Computed values

## UHf2O6 [C2/m]
MACE-MPA-0 (machine-learned potential) results
remark: without LO-TO splitting
top optical phonon: 646 cm⁻¹

## CuBiO₂ [P2₁/m, monoclinic], under biaxial strain of -2.25% in the (001) plane
DFT (PBEsol) results
remark: without LO-TO splitting
top optical phonon: 652 cm⁻¹

## Ti₂W₂CoAl₇ [Imm2, orthorhombic]
SevenNet-l3i5 (machine-learned potential) results
remark: without LO-TO splitting
top optical phonon: 380 cm⁻¹

## Sc₂CrNi₉ [P4/mmm, tetragonal]
PET-OMat-S (machine-learned potential) results
remark: without LO-TO splitting
top optical phonon: 283 cm⁻¹

## BaVF₆ [R3̄m, rhombohedral]
SevenNet-l3i5 (machine-learned potential) results
remark: without LO-TO splitting
top optical phonon: 550 cm⁻¹

## 3R-copper indium oxide
MACE-MPA-0 (machine-learned potential) results
remark: without LO-TO splitting
top optical phonon: 581 cm⁻¹
lab value: highest zone-centre phonon 678 cm⁻¹ (3-layer polytype, powder, Raman)

## Fe4IrCoSi2 [P-4m2]
SevenNet-l3i5 (machine-learned potential) results
remark: without LO-TO splitting
top optical phonon: 354 cm⁻¹

## Pb5Sn3 [P4/mmm]
DFT (PBEsol) results
remark: without LO-TO splitting
top optical phonon: 94 cm⁻¹